DFT results

AlPO$_4$ (I$\bar{4}$2m) was studied in rev-vdW-DF2, where its volume equals 12.1 Å³ per atom. As measured, AlPO4 (P3121) has a volume of 12.89 Å³/atom (diffraction).
CuAl2 (I4/mmm) was studied in DFT (LDA), where its volume equals 13.9 Å³ per atom. When CuAl2 (I4/mcm) is measured, the volume is 14.96 Å³/atom (diffraction).
TiPtSSe$_3$ (P3m1) was studied in DFT-PBE, where its density of states within about 0.2 eV of the Fermi level equals 0.306 states/eV per atom.
Sr$_2$ZnN$_2$ (I4/mmm) was studied in HSE06@PBE, where its calculated band gap equals 1.75 eV.
Within HSE06@PBE, PbCaZr$_2$O$_6$ (P4/mmm) is found to have a calculated smallest direct gap of 4.325 eV.
Within PET-OMAD-S (machine-learned potential), Tl$_3$AsSe$_2$S (Cm) (-1.6% uniaxial deformation along [001]) is found to have a volume of 26.9 Å³ per atom.
ordered AlTe$_{0.5}$Se$_{0.25}$S$_{0.25}$ (P3m1) was studied in PBEsol+D3(BJ), where its mean electron mass equals 0.43 electron masses.
Within PBE+D3(BJ), B$_8$N$_5$P$_3$ (P3m1) is found to have an energy of formation of -0.38 eV per atom.
rhombohedral RuLaSr2O6 (#148) was studied in AM05 (remark: doubtful: it includes the strain energy of another functional's geometry), where its energy of formation equals -2.42 eV per atom.
Within DFT-PBE, SrAl$_2$Si$_2$ (P$\bar{3}$m1) (biaxially strained by +1.5% in the (0001) plane) is found to have a strain normal to the (0001) plane of -0.850 %.
orthorhombic Ag$_3$Sn (+2.4% equibiaxial strain in (010), other strain components zero) was studied in DFT-PBE, where its density of states within about 0.2 eV of the Fermi level equals 0.290 states/eV per atom, its energy relative to the unstrained cell equals 11.11 meV/atom and its mean in-plane stress, positive in tension equals 3.562 GPa.
ordered TiSi$_{0.5}$Ge$_{0.5}$ (Pmmm) was studied in PET-MAD-S 1.6 (machine-learned potential), where its volume equals 15.2 Å³ per atom.